B20 CoGe (P213) / r²SCAN / cell volume per atom 12.1 A^3/atom
Y2AlTeSeBr3Cl2 (Pcc2) / r²SCAN / cell volume per atom 34.2 A^3/atom
Ir2MnSi (I4/mmm) / r²SCAN / cell volume per atom 13.4 A^3/atom
ringwoodite (Mg2SiO4) / r²SCAN / cell volume per atom 9.3 A^3/atom [measured: volume 9.36 Å³/atom (diffraction)]